First-principles data

formula  space group  case  theory  remark  result  measured
Tl₃AsSe₃  R3m  -  HSEsol  -  computed min. direct gap 0.90 eV  band gap = 1.3 eV
TlBiTe2  R-3m  -  optB86b-vdW  -  lattice parameter a 4.540 Å; cell length c 23.489 Å  a = 4.509, c = 23.13 Å (F5_1)
rocksalt NaF  -  -  r2SCAN0  -  computed min. direct gap 10.05 eV  band gap = 11.5 eV
alpha-quartz GeO₂  -  -  BEEF-vdW, with its ensemble's spread  -  formation energy from the elements -1.59 eV atom⁻¹  formation enthalpy = -558.35 kJ/mol, or -1.929 eV/atom (hexagonal, 298 K)
LiBaF₃  Pm3̄m  on the r2SCAN structure  r2SCAN with independent particles and HSE06's gap, at long wavelengths  -  n 1.56; birefringence Δn 0.000  refractive index = 1.64 (at 193 nm)
CsCl-type ScRu  -  -  PET-MAD (a learned potential that was trained on r2SCAN), at its own relaxed structure and not DFT's  -  volume 16.3 Å3/atom  volume = 16.43 Å³/atom (diffraction)
CsSbSe₂  P2₁/c  on the r2SCAN+rVV10 structure  evGW0  -  computed electronic band gap 2.50 eV  -
ZrGeTe₄  Cmc2₁  -  HSE  -  lattice parameter a 3.998 Å; b 16.848 Å; cell length c 11.014 Å  a = 3.986, b = 15.95, c = 11.021 Å (orthorhombic layered, single crystal XRD, on the paper's own axes)
alpha-Mn₃O₄  -  on the r2SCAN+U structure  G0W0 from r2SCAN with spin-orbit coupling  -  computed electronic band gap 2.23 eV  -
hexagonal Laves phase NbFe₂  -  -  vdW-DF3-opt2  -  Nb spin moment 0.10 μB; Fe spin moment 1.05 μB  -
hexagonal LaBr3  P63/m  -  PET-MAD (a learned potential that was trained on r2SCAN), at its own relaxed structure and not DFT's  -  volume 31.5 Å3/atom  volume = 30.98 Å³/atom (diffraction)
shandite Co₃Sn₂S₂  -  -  r2SCAN+D3  -  lattice parameter a 5.326 Å; cell length c 12.943 Å  a = 5.367 Å (rhombohedral)
Co₂Al₅  P6₃/mmc  -  PBE+D3  -  longitudinal sound velocity 7.65 km/s; transverse acoustic velocity 4.55 km/s; TD 632 K  Debye temperature = 601 K (single crystal, calorimetric, relaxation calorimetry)
cubic Laves phase GdIr₂  -  -  PBE+D3  -  Gd spin moment 6.98 μB  -
B20 FeGe  -  -  optB86b-vdW  -  lattice parameter a 4.629 Å  a = 4.698 Å (B20, single crystal)
spinel ZnGa₂O₄  Fd3̄m  -  RPBE  the highest of several  LO phonon frequency at Γ 607 cm-1  -
tetragonal perovskite PbTiO₃  -  -  BEEF-vdW  -  lattice parameter a 3.856 Å; cell length c 4.801 Å  a = 3.9 Å (tetragonal perovskite, ceramic, 300 K, powder XRD)
HoPt₃  Pm3̄m  -  r2SCAN+D4  -  formation energy from the elements -1.13 eV atom⁻¹  -
monoclinic ZrO₂  -  -  HSE  -  computed electronic band gap 5.30 eV  band gap = 5.5 eV
NaCl-type CsF  -  -  PET-OMat (a learned potential that was trained on PBE), at its own relaxed structure and not DFT's  -  formation energy from the elements -2.64 eV atom⁻¹  formation enthalpy = -553.4 kJ/mol (298.15 K, evaluated thermochemical data)
Nd2Te3  Pnma  -  r2SCAN+rVV10, corrected for spin-orbit coupling  -  formation energy from the elements -1.73 eV atom⁻¹  Nd2Te3 (phase not stated): formation enthalpy = -190 kcal/mol (298 K)
CaGa₂O₄  Pna2₁  -  revPBE+D3  -  static dielectric constant 12.7  CaGa2O4 (phase not stated): static permittivity = 10.6 (ceramic, microwave frequency, sintered at 1275 C)
alpha-Li₃N  -  -  LAK  -  lattice parameter a 3.607 Å; cell length c 3.854 Å  a = 3.658 Å (hexagonal)
chalcopyrite CuFeS₂  -  -  HSEsol  -  formation energy from the elements -0.58 eV atom⁻¹  formation enthalpy = -194.9 kJ/mol (chalcopyrite, 298.15 K)